First-principles data

According to B3LYP, CaBi2 [Cmcm] has a volume of 33.1 Å³/atom. In experiments on it, the volume is 30.82 Å³/atom (diffraction). At the DFT-r2SCAN level, NaCl-type ytterbium monosulfide shows a lattice constant a of 5.558 Å. In experiments on it, a = 5.68 Å.